{"compound": "tetragonal Pt2NiCu3", "space_group": "I4_1/amd", "method": "r2SCAN", "volume [Å³ per atom]": 12.7}
{"compound": "hexagonal AuIn", "space_group": "P6_3/mmc", "system": "(10-10) surface, t_film = 14.9 Å", "method": "r2SCAN+SOC", "work function [eV]": 3.98}
{"compound": "Mo2V2S7Se", "space_group": "P1", "system": "Br substituting for S (site 1 of 7), 1 in 14", "method": "rVV10", "density of states within about 0.4 eV of the Fermi level [states/eV per atom]": 0.488}
{"compound": "tetragonal VRu2Si", "space_group": "P4/mmm", "system": "chromium dopant on a vanadium site, 1 in every 8 substituted", "method": "r2SCAN", "remark": "doubtful", "density of states within about 0.4 eV of the Fermi level [states/eV per atom]": 0.600}
{"compound": "orthorhombic Zr2CuGe4", "space_group": "Cmcm", "system": "(001) surface, t_film = 5.6 Å", "method": "r2SCAN", "surface energy [J/m²]": 1.63}
{"compound": "rhombohedral MgZrO3", "space_group": "R-3", "system": "(10-11) surface, t_film = 8.8 Å", "method": "EV93", "electron affinity [eV]": 1.94}
{"compound": "Pt2Cu", "system": "slab cut parallel to the (0001) plane, around 13 angstroms thick, outermost platinum swapped out for nickel", "method": "HSE06", "calculated band gap [eV]": 0.00}
{"compound": "monoclinic Au2Rh2Ge2Se7S", "space_group": "Cm", "method": "r2SCAN", "energy of mixing from AuRhGeS4 and AuRhGeSe4 in the Imma structure [meV/atom]": 3.865}
{"compound": "Ti8FeCoRh2", "space_group": "I4/mmm", "method": "r2SCAN", "density [g/cm³]": 6.634, "mean distance to the nearest neighbour [Å]": 2.625, "lattice constant a [Å]": 4.261, "lattice constant c [Å]": 19.40, "mean distance from Co to its 8 nearest neighbours [Å]": 2.586, "mean distance from Fe to its 8 nearest neighbours [Å]": 2.586}
{"compound": "Na2CN2", "space_group": "C2/m", "system": "(100) surface, 7.1 Å film", "method": "LDA", "remark": "doubtful: it includes the strain energy of another functional's geometry", "surface energy [J/m²]": 0.74}
{"compound": "HgZnS2", "space_group": "Pna21", "method": "Stillinger-Weber (force field)", "shear modulus (Hill average) [GPa]": 20.48, "Young's modulus (Hill average) [GPa]": 55.96, "Poisson's ratio (Hill average)": 0.366, "longitudinal speed of sound in a polycrystal [km/s]": 3.972, "transverse speed of sound in a polycrystal [km/s]": 1.826, "elastic Debye temperature [K]": 217.6}
{"compound": "tetragonal Pb2SeTe", "space_group": "I4_1/amd", "system": "(110) surface, t_film = 8.9 Å", "method": "LDA", "calculated band gap [eV]": 0.92, "experiment": "bulk PbSe0.5Te0.5 (alloy, Fm-3m): band gap = 0.3 eV (300 K, optical gap)"}
{"compound": "trigonal GaAl2AsSb2", "space_group": "P3m1", "system": "tin dopant on an aluminum site (site 1 of 4), 1 in every 16 substituted", "method": "PBEsol", "remark": "doubtful: the moment doesn't fit the electron count, so bands are partly filled on this k-mesh", "net spin moment of the cell [μB]": 0.556, "largest spin moment on one atom [μB]": 0.076}
{"compound": "monoclinic Ag2GeTe3", "space_group": "Cc", "system": "(010) surface, t_film = 13.3 Å", "method": "HSE06", "electron affinity [eV]": 4.49}
{"compound": "orthorhombic InAl2NP2", "space_group": "Imm2", "method": "r2SCANh", "volume [Å³ per atom]": 18.2}
{"compound": "SnGe2SiSe4S4", "space_group": "P2", "method": "LAK", "electron effective mass [electron masses]": 0.80}